triclinic Cu2BiAlOSe3 (space group P1) was studied in optB88-vdW+U, where its average volume per atom equals 21.2 Å³ per atom.

Within AM05, rhombohedral Mg2Cd2HgTe5 (space group R3m) (biaxially strained by -1.2% in the (0001) plane) is found to have an average volume per atom of 34.2 Å³ per atom.

hexagonal YScCO (space group P6_3mc) was studied in DFT (PBEsol), where its average volume per atom equals 15.0 Å³ per atom.

orthorhombic HgZnCd2Te4 (space group Pmm2) was studied in PET-OMAD-S (machine-learned potential), where its average volume per atom equals 32.7 Å³ per atom.

monoclinic MgCdZn2S3Se (space group Cm) was studied in PET-OMAD-S (machine-learned potential), where its average volume per atom equals 22.1 Å³ per atom.

MoTlOCl4 (space group C2) (+1.5% biaxial strain in the (100) plane) was studied in rVV10, where its average volume per atom equals 24.3 Å³ per atom.

Within PET-OMat-S (machine-learned potential), monoclinic RuAsSe (space group P2_1/c) is found to have an average volume per atom of 18.0 Å³ per atom.

tetragonal Mg4NiGa (space group I422) was studied in PET-OMat-S (machine-learned potential), where its average volume per atom equals 18.5 Å³ per atom.

Within DFT (PBEsol), orthorhombic TaRhIrAl (space group Pmmm) is found to have an average volume per atom of 14.8 Å³ per atom.

Within SOGGA, SrSi2-type BaSi2 is found to have an average volume per atom of 24.3 Å³ per atom. Experimentally, BaSi2 (P-3m1) has a volume of 25.20 Å³/atom (diffraction).

trigonal MgCd3Hg2Te6 (space group P3m1) (under uniaxial strain of +3.6% in the [1-100] direction) was studied in MACE-MPA-0 (machine-learned potential), where its average volume per atom equals 37.0 Å³ per atom.

orthorhombic K2PtP2 (space group Cmcm) was studied in r2SCAN+SOC, where its average volume per atom equals 26.4 Å³ per atom.

Within r2SCAN meta-GGA, Li3ScBi2 (space group P-3m1) is found to have an average volume per atom of 21.1 Å³ per atom.

orthorhombic SrCaMgPBi (space group Cmc2_1) was studied in HSE06 hybrid DFT, where its average volume per atom equals 29.4 Å³ per atom.

CuAu-ordered CuInS2 (space group P-4m2) (biaxially strained by +3% in the (100) plane) was studied in TPSSh, where its average volume per atom equals 22.3 Å³ per atom. As measured, unstrained CuInS2 (I-42d) has a volume of 21.22 Å³/atom (diffraction).

Within PET-MAD-S 1.6 (machine-learned potential), tetragonal AgIn5S8 (space group P-42m) is found to have an average volume per atom of 25.8 Å³ per atom.